First-principles data

InSb (P4/mmm) was studied in GGA-PBEsol, where its ρ equals 7.003 g cm⁻³, its average distance from each atom to its closest neighbor equals 3.028 Å, its a-axis lattice constant equals 3.028 Å, its cell parameter along the c axis equals 6.118 Å and its avg. NN distance at the In site (6 neighbors) equals 3.038 Å. In the lab, InSb (cubic, F-43m) shows a density of 5.78 g/cm³. Within GGA-PBEsol, B20 RuGe (-1.5% biaxial strain in the (001) plane) is found to have a ρ of 10.36 g cm⁻³, an average distance from each atom to its closest neighbor of 2.446 Å, a minimum first-shell distance around Ge of 2.446 Å, a d$_{max}$ from Ge to its first coordination shell of 3.020 Å and a relative change in the (001) interplanar spacing of 1.876 %. Within GGA-PBEsol, LiSbTa2N4 (I-4m2) is found to have a ρ of 10.43 g cm⁻³, an average distance from each atom to its closest neighbor of 2.204 Å, an a-axis lattice constant of 4.412 Å, a cell parameter along the c axis of 8.937 Å and an avg. NN distance at the Sb site (6 neighbors) of 2.227 Å. Within r²SCAN, Li2Cd5 (P4/mbm) is found to have a ρ of 6.613 g cm⁻³, an average distance from each atom to its closest neighbor of 2.945 Å, an a-axis lattice constant of 9.792 Å, a cell parameter along the c axis of 3.017 Å and an avg. NN distance at the Cd site (10 neighbors) of 3.000 Å. Within DFT-LDA, GaSiGe2 (P-1) is found to have a ρ of 5.904 g cm⁻³ and an average distance from each atom to its closest neighbor of 2.523 Å. Sc (Fm$\bar{3}$m, no. 225) was studied in GGA-PBEsol, where its ρ equals 3.167 g cm⁻³, its average distance from each atom to its closest neighbor equals 3.218 Å, its a-axis lattice constant equals 4.551 Å and its avg. NN distance at the Sc site (12 neighbors) equals 3.218 Å. In the lab, it shows a = 4.541 Å (diffraction). In the lab, Sc (hcp, P63/mmc) shows a density of 3 g/cm³. Within rVV10, TaSnSe$_{3}$Te (P3m1, no. 156) is found to have a ρ of 6.960 g cm⁻³, an average distance from each atom to its closest neighbor of 2.797 Å, an a-axis lattice constant of 3.604 Å, a cell parameter along the c axis of 14.09 Å and an avg. NN distance at the Sn site (6 neighbors) of 3.049 Å. Within GGA-PBE, LiAgBrI (R3m, no. 160) is found to have a ρ of 5.077 g cm⁻³, an average distance from each atom to its closest neighbor of 2.855 Å, an a-axis lattice constant of 4.228 Å, a cell parameter along the c axis of 20.38 Å and an avg. NN distance at the Li site (6 neighbors) of 2.949 Å. rock-salt GeSe was studied in rVV10, where its ρ equals 5.333 g cm⁻³, its average distance from each atom to its closest neighbor equals 2.869 Å, its a-axis lattice constant equals 5.737 Å and its shortest Ge–X distance (X any atom) equals 2.869 Å. In experiments on it, a = 5.73 Å (high-temperature cubic B1). In experiments on GeSe (Pnma), the density is 5.6 g/cm³. Fe$_{3}$Ni (Pm$\bar{3}$m, no. 221) was studied in DFT-LDA (remark: doubtful), where its ρ equals 9.665 g cm⁻³, its average distance from each atom to its closest neighbor equals 2.395 Å, its a-axis lattice constant equals 3.387 Å and its avg. NN distance at the Ni site (12 neighbors) equals 2.395 Å. Within GGA-PBEsol, Ni$_{5}$AuSn$_{2}$ (Amm2, no. 38) is found to have a ρ of 11.27 g cm⁻³, an average distance from each atom to its closest neighbor of 2.569 Å, an a-axis lattice constant of 4.306 Å, a lattice constant b of 5.474 Å, a cell parameter along the c axis of 9.102 Å and an avg. NN distance at the Ni site (12 neighbors) of 2.663 Å. Within PBE+D3(BJ), BiSb5S6 (P3m1) is found to have a ρ of 5.619 g cm⁻³, an average distance from each atom to its closest neighbor of 2.755 Å, an a-axis lattice constant of 3.993 Å, a cell parameter along the c axis of 21.62 Å and a first-shell ⟨d⟩ at the S site of 2.902 Å. Within r²SCAN, VNbC$_{2}$ (R$\bar{3}$m, no. 166) is found to have a ρ of 6.885 g cm⁻³, an average distance from each atom to its closest neighbor of 2.153 Å, an a-axis lattice constant of 3.069 Å, a cell parameter along the c axis of 29.79 Å and an avg. NN distance at the V site (6 neighbors) of 2.118 Å. ordered Ge$_{1.5}$Si$_{1.5}$N$_{4}$ (C2, no. 5) was studied in r²SCAN, where its ρ equals 4.727 g cm⁻³, its average distance from each atom to its closest neighbor equals 1.760 Å, its a-axis lattice constant equals 9.356 Å, its lattice constant b equals 6.633 Å, its cell parameter along the c axis equals 6.572 Å and its lattice angle β of the conventional cell equals 134.5 deg. Within DFT-LDA, PbSiBi2 (R3m) is found to have a ρ of 9.789 g cm⁻³, an average distance from each atom to its closest neighbor of 2.936 Å, an a-axis lattice constant of 3.828 Å, a cell parameter along the c axis of 26.20 Å and an avg. NN distance at the Si site (6 neighbors) of 2.855 Å. CoAu$_{2}$CdZn$_{4}$ (R$\bar{3}$m, no. 166) was studied in GGA-PBEsol, where its ρ equals 11.62 g cm⁻³, its average distance from each atom to its closest neighbor equals 2.567 Å, its a-axis lattice constant equals 4.341 Å, its cell parameter along the c axis equals 21.73 Å and its avg. NN distance at the Co site (8 neighbors) equals 2.589 Å. Within GGA-PBEsol, ScTaO4 (P-4m2) is found to have a ρ of 7.725 g cm⁻³, an average distance from each atom to its closest neighbor of 2.010 Å, an a-axis lattice constant of 3.480 Å, a cell parameter along the c axis of 5.145 Å and an avg. NN distance at the Sc site (4 neighbors) of 2.047 Å. Within GGA-PBE, Sn$_{2}$Si (P3m1, no. 156) is found to have a ρ of 4.780 g cm⁻³, an average distance from each atom to its closest neighbor of 2.665 Å, an a-axis lattice constant of 4.428 Å, a cell parameter along the c axis of 10.87 Å and an avg. NN distance at the Sn site (4 neighbors) of 2.739 Å. Within GGA-PBEsol, Cs$_{2}$GeCl$_{6}$ (Fm$\bar{3}$m, no. 225) (-0.75% biaxial strain in the (001) plane) is found to have a ρ of 3.471 g cm⁻³, an average distance from each atom to its closest neighbor of 2.595 Å, a minimum first-shell distance around Cs of 3.590 Å, a d$_{max}$ from Cs to its first coordination shell of 3.615 Å and a relative change in the (001) interplanar spacing of 0.711 %. Experiment gives unstrained Cs2GeCl6 ((NH4)2PtCl6 type, Fm-3m) a density of 3.45 g/cm³ (single crystal). Al$_{2}$S$_{3}$ (R$\bar{3}$c, no. 167) was studied in GGA-PBE, where its ρ equals 2.836 g cm⁻³, its average distance from each atom to its closest neighbor equals 2.394 Å, its a-axis lattice constant equals 6.081 Å, its cell parameter along the c axis equals 16.47 Å and its avg. NN distance at the Al site (6 neighbors) equals 2.432 Å. Measurements on it find a density of 2.36 g/cm³ (γ). full-Heusler TaFe$_{2}$Al was studied in GGA-PBEsol, where its ρ equals 10.62 g cm⁻³, its average distance from each atom to its closest neighbor equals 2.531 Å, its a-axis lattice constant equals 5.846 Å and its avg. NN distance at the Ta site (8 neighbors) equals 2.531 Å. TiMoCo$_{4}$ (Pmma, no. 51) was studied in GGA-PBEsol, where its ρ equals 9.010 g cm⁻³, its average distance from each atom to its closest neighbor equals 2.422 Å, its a-axis lattice constant equals 4.624 Å, its lattice constant b equals 4.628 Å, its cell parameter along the c axis equals 6.537 Å and its avg. NN distance at the Mo site (16 neighbors) equals 2.733 Å. Within GGA-PBEsol, ordered Sc$_{0.8}$Ga$_{0.2}$N (C2/m, no. 12) is found to have a ρ of 4.877 g cm⁻³, an average distance from each atom to its closest neighbor of 2.197 Å, an a-axis lattice constant of 10.35 Å, a lattice constant b of 3.135 Å, a cell parameter along the c axis of 7.655 Å and a lattice angle β of the conventional cell of 118.8 deg. Within r²SCAN, Cu9In2Sn (P-3m1) is found to have a ρ of 9.144 g cm⁻³, an average distance from each atom to its closest neighbor of 2.687 Å, an a-axis lattice constant of 5.411 Å, a cell parameter along the c axis of 6.592 Å and an avg. NN distance at the Cu site (12 neighbors) of 2.701 Å. Within rev-vdW-DF2, ordered MoS$_{1.5}$Te$_{0.5}$ (P$\bar{6}$m2, no. 187) (P3m1 order with 12% unlike pairs) is found to have a ρ of 5.896 g cm⁻³, an average distance from each atom to its closest neighbor of 2.496 Å, an a-axis lattice constant of 3.253 Å and a cell parameter along the c axis of 25.54 Å. Tl2TeCl6 (Fm-3m) (-1% uniaxial strain along [001]) was studied in DFT-LDA, where its ρ equals 5.393 g cm⁻³, its average distance from each atom to its closest neighbor equals 2.720 Å, its minimum first-shell distance around Te equals 2.512 Å, its d$_{max}$ from Te to its first coordination shell equals 2.518 Å and its mean lateral strain ε$_{lat}$ equals 0.367 %. Within GGA-PBEsol, MnFeTi$_{4}$O$_{8}$ (F$\bar{4}$3m, no. 216) (-1% biaxial strain in the (001) plane) is found to have a ρ of 4.794 g cm⁻³, an average distance from each atom to its closest neighbor of 1.975 Å, a minimum first-shell distance around Ti of 2.024 Å, a d$_{max}$ from Ti to its first coordination shell of 2.039 Å and a relative change in the (001) interplanar spacing of 1.417 %. Within r²SCAN, ZrSnS4 (Cmmm) is found to have a ρ of 4.027 g cm⁻³, an average distance from each atom to its closest neighbor of 2.520 Å, an a-axis lattice constant of 8.572 Å, a lattice constant b of 8.680 Å, a cell parameter along the c axis of 3.749 Å and an avg. NN distance at the S site (3 neighbors) of 2.556 Å. Within rVV10, Mo3S4Se2 (P-3m1) is found to have a ρ of 5.480 g cm⁻³, an average distance from each atom to its closest neighbor of 2.480 Å, an a-axis lattice constant of 3.277 Å, a cell parameter along the c axis of 18.71 Å and an avg. NN distance at the Mo site (6 neighbors) of 2.498 Å. CaO$_{2}$ (I4/mmm, no. 139) was studied in r²SCAN, where its ρ equals 3.327 g cm⁻³, its average distance from each atom to its closest neighbor equals 1.806 Å, its a-axis lattice constant equals 3.268 Å and its avg. NN distance at the Ca site (10 neighbors) equals 2.467 Å. In the lab, it shows a density of 3.23 g/cm³ and a = 3.54, c = 5.91 Å (C11). Within GGA-PBEsol, CsRu$_{2}$O$_{6}$ (Fd$\bar{3}$m, no. 227) is found to have a ρ of 5.613 g cm⁻³, an average distance from each atom to its closest neighbor of 2.031 Å, an a-axis lattice constant of 10.07 Å and an avg. NN distance at the Ru site (6 neighbors) of 1.895 Å. Within r²SCAN, ScAl (Fd$\bar{3}$m, no. 227) is found to have a ρ of 3.097 g cm⁻³, an average distance from each atom to its closest neighbor of 2.926 Å, an a-axis lattice constant of 6.757 Å and an avg. NN distance at the Sc site (8 neighbors) of 2.926 Å.